Calculated properties

| Compound | Symmetry | Method | Remark | Result | measured |
|---|---|---|---|---|---|
| Fe6Co2Al intermetallic | P-3m1, #164 | r2SCAN | - | largest atomic moment 2.83 μB; magnetisation 2.06 T; size of the spin polarisation at Fermi level 39 %; lead of parallel spins over the best other order 67 meV per magnetic atom | - |
| manganese iron germanide (Mn3FeGe3) | P-6c2, #188 | r2SCAN | - | largest atomic moment 3.43 μB; magnetisation 0.00 T; size of the spin polarisation at Fermi level 0.00 %; lead of parallel spins over the best other order -10 meV per magnetic atom | - |
| Ti2NbAl2 intermetallic | P2_1/m, #11 | r2SCAN | - | largest atomic moment 0.80 μB; magnetisation 0.00 T; size of the spin polarisation at Fermi level 3 %; lead of parallel spins over the best other order -19 meV per magnetic atom | - |
| manganese palladium silicide (Mn3PdSi) | P2_12_12_1, #19 | r2SCAN | - | largest atomic moment 3.83 μB; magnetisation 0.00 T; size of the spin polarisation at Fermi level 0.00 %; lead of parallel spins over the best other order -17 meV per magnetic atom | - |
| Co2ClF3 | C2/m | r2SCAN+U+rVV10 | - | largest atomic moment 2.65 μB; magnetisation 0.07 T; lead of parallel spins over the best other order -8 meV per magnetic atom | - |
| copper tungsten oxide (CuWO4) | C2/c, #15 | r2SCAN+U | - | largest atomic moment 0.72 μB; magnetisation 0.00 T; lead of parallel spins over the best other order -2 meV per magnetic atom | CuWO4 (P-1): ordered moment = 0.67 μB (for Cu) |
| rubidium manganese chloride (Rb4MnCl6) | R-3c, #167 | r2SCAN+U+rVV10 | the magnetic order is undecided | largest atomic moment 4.52 μB; magnetisation 0.00 T; lead of parallel spins over the best other order 0.0 meV per magnetic atom | - |
| lithium yttrium iron sulfide (Li2Y2FeS5) | P-1, #2 | r2SCAN | - | largest atomic moment 3.06 μB; magnetisation 0.00 T; size of the spin polarisation at Fermi level 0.00 %; lead of parallel spins over the best other order -171 meV per magnetic atom | - |
| aluminum molybdenum selenide (Al2MoSe4) | P6_3/mmc, #194 | r2SCAN+rVV10 | the magnetic order is undecided | largest atomic moment 1.54 μB; magnetisation 0.00 T; lead of parallel spins over the best other order 0.0 meV per magnetic atom | - |
| CuCoO2 | Pca21 | r2SCAN+U | - | largest atomic moment 2.73 μB; magnetisation 0.01 T; size of the spin polarisation at Fermi level 71 %; lead of parallel spins over the best other order -132 meV per magnetic atom | - |
| gallium vanadium oxide (GaVO3) | R3c, #161 | r2SCAN+U | - | largest atomic moment 1.56 μB; magnetisation 0.47 T; lead of parallel spins over the best other order 6 meV per magnetic atom | - |
| CuNiCoFeO4 | P2/c, #13 | r2SCAN+U | - | largest atomic moment 3.86 μB; magnetisation 0.00 T; lead of parallel spins over the best other order -68 meV per magnetic atom | - |
| Cu2O(SeO3) | P2_13, #198 | r2SCAN+rVV10 | - | largest atomic moment 0.65 μB; magnetisation 0.13 T; lead of parallel spins over the best other order -19.5 meV per magnetic atom | ordered moment = 0.92 μB (cubic chiral, for Cu, 20 K, neutron powder diffraction), saturation moment per atom = 0.151 μB (single crystal, 5 K, magnetometry) |
| titanium ruthenium boride (TiRu3B2) | P6_3/mcm, #193 | r2SCAN | the magnetic order is undecided | largest atomic moment 0.28 μB; magnetisation 0.03 T; size of the spin polarisation at Fermi level 8 %; lead of parallel spins over the best other order 2 meV per magnetic atom | - |
| cesium iron tungsten oxide (CsFe3W2O11) | P321, #150 | r2SCAN+U | - | largest atomic moment 3.82 μB; magnetisation 0.00 T; lead of parallel spins over the best other order -199 meV per magnetic atom | - |
| RhPd2 intermetallic | P-3m1, #164 | r2SCAN | the magnetic order is undecided | largest atomic moment 0.43 μB; magnetisation 0.22 T; size of the spin polarisation at Fermi level 44 %; lead of parallel spins over the best other order 0.0 meV per magnetic atom | - |